{"formula": "Li3Cu2O4", "sg": "C2/m", "xc": "r²SCAN", "density ρ [g/cc]": 4.04, "energy relative to competing phases [meV/atom]": 5, "E_coh [eV/atom]": 4.08}
{"formula": "AsBaBiZn2", "sg": "Pnma", "xc": "r²SCAN", "formation energy [eV/atom]": -0.67}
{"formula": "O7S2Sn", "sg": "C2", "xc": "GGA-PBE", "atomic volume [Å3/atom]": 17.8}
{"formula": "(C4H6ON3)(HSO4)", "sg": "Cc", "xc": "r2SCAN+D4", "formation energy [eV/atom]": -0.66}
{"formula": "Cu3KTe2", "sg": "C2/m", "xc": "HSE", "calculated minimum vertical gap between the valence and conduction bands [eV]": 1.36}
{"formula": "Au6Ba5P6", "sg": "P-31m", "xc": "r²SCAN", "magnetization M [μ_B/atom]": 0.00}
{"formula": "F4KMo", "sg": "P4/mbm", "xc": "GGA-PBE", "maximum on-site magnetic moment [μ_B]": 1.62, "magnetisation μ0M [T]": 0.00, "lowest energy among non-FM spin configurations, referenced to FM [meV per magnetic atom]": -48}
{"formula": "Ba2CuNaO4", "sg": "I4/mmm", "xc": "r²SCAN", "formation energy [eV/atom]": -2.01}
{"formula": "H2NiO4Sn", "sg": "P2_1/c", "xc": "r2SCAN+rVV10", "formation energy [eV/atom]": -1.47}
{"formula": "OsSbSe", "sg": "P2_1/c", "xc": "r²SCAN", "atomic volume [Å3/atom]": 20.2}
{"formula": "LiSTl", "sg": "P2_13", "xc": "r²SCAN", "calculated band-gap energy [eV]": 2.23}
{"formula": "I13In3Na4", "sg": "R3m", "xc": "GGA-PBE", "formation energy [eV/atom]": -0.82}
{"formula": "mullite-type Bi2Fe4O9", "xc": "r2SCAN+rVV10", "formation energy [eV/atom]": -1.58}
{"formula": "NiTe2", "sg": "Pa-3", "xc": "r²SCAN", "atomic volume [Å3/atom]": 21.8, "measured": "NiTe2 (P-3m1): volume = 22.94 Å³/atom (diffraction)"}
{"formula": "FeO2H", "sg": "Pnnm", "xc": "r²SCAN", "density ρ [g/cc]": 4.64, "energy relative to competing phases [meV/atom]": 46, "E_coh [eV/atom]": 4.57, "measured": "FeO2H (goethite, Pnma): density = 4.37 g/cm³ (mineral specific gravity)"}
{"formula": "AsLiSr", "sg": "P-6m2", "xc": "HSEsol", "magnetization M [μ_B/atom]": 0.00}